Computed values

Compound	Space group	Case	Functional	Theoretical smallest direct gap [eV]	experiment
M'-YTaO4	P2/c	-	LDA	4.402	YTaO4 (C2/c): band gap 5.0 eV (transmittance)
NaNCO	R3m	+2% biaxial strain in the (0001) plane, other dimensions held	HSE06@PBE	6.076	-
2H-silicon	-	ε_biax = +2% in the (0001) plane	GGA-PBE	0.632	unstrained Si (Fd-3m): smallest direct gap 3.4 eV (298 K, at Γ)
hexagonal lithium niobite	P6₃/mmc, No. 194	under 4 GPa pressure	optB86b-vdW	1.679	-
rhombohedral AlTiCN	R3m, No. 160	fixed AlZrCN cell	HSE	2.008	-
zircon-type lutetium phosphate	-	-	LDA	6.125	band gap 8.27 eV (approximate value)
cubic cesium hexafluoronickelate(IV)	Fm3̄m, No. 225	-	LAK	2.737	-
B3 beryllium telluride	-	ε_biax = +1.5% in the (001) plane	HSE06@PBE	4.330	unstrained BeTe (F-43m): smallest direct gap 4.1 eV (298 K)
AlH3	R-3c	-0.75% biaxial strain in the (0001) plane	GGA-PBEsol	2.449	unstrained AlH3 (R-3c): optical gap 3.72 eV (powder, UV-vis diffuse reflectance absorption edge)
cubic barium fluoride	-	+2.4% strain applied along the [001] axis	B3LYP	9.120	unstrained BaF2 (fluorite, Fm-3m): smallest direct gap 11.0 eV (single crystal, Γ15-Γ1 interband transition, above exciton peak, reflection spectra)
cubic boron phosphide	-	under 20 GPa pressure	HSE06@PBE	4.506	BP (F-43m): smallest direct gap 4.25 eV (film, photo- and electroreflectance)
trigonal CdZnSe₂	P3m1, No. 156	-	LDA	0.624	CdZnSe2 (alloy, F-43m): band gap 2.1 eV (experimental value quoted from Adachi's 2009 compilation)
NaCl-type magnesium selenide	-	[110]–[001] shear strain: +1.8%	PBE0@PBE	4.152	unstrained MgSe (zinc blende, F-43m): band gap 4.05 eV (300 K)
monoclinic silica	Cc, No. 9	-	GGA-PBE	6.478	SiO2 (P42/mnm): optical gap 8.75 eV (single crystal, 290 K, optical absorption threshold)
MgZnO2	P3m1	+2% biaxial strain in the (0001) plane, other dimensions held	HSE06@PBE	3.464	MgZnO2 (alloy, P63mc): band gap 4.5 eV (film)
gallium phosphide	-	ε_biax = +0.8% in the (001) plane	GGA-PBE	1.768	unstrained GaP (zincblende, F-43m): smallest direct gap 2.8 eV (Γ15v to Γ1c)